Computed values

formula, symmetry, case, observed, theory, remark, result
wurtzite CdS, -, -, volume 25.12 Å³/atom (diffraction), Stillinger-Weber (force field), -, average volume per atom 24.8 Å³ per atom
ZrO2, P42/nmc, -, volume 11.16 Å³/atom (diffraction), PBEsol, doubtful, average volume per atom 11.0 Å³ per atom
ZnRh2O4, Fd-3m, "neutral O vacancy, 56-atom cell", -, PBE, -, average outward displacement of the defect's nearest neighbors -0.151 Å; max. displacement of host atoms 0.302 Å
HfSc₂BaO₆, "Pmc2₁, orthorhombic", -, -, HSEsol, -, calculated band gap 5.13 eV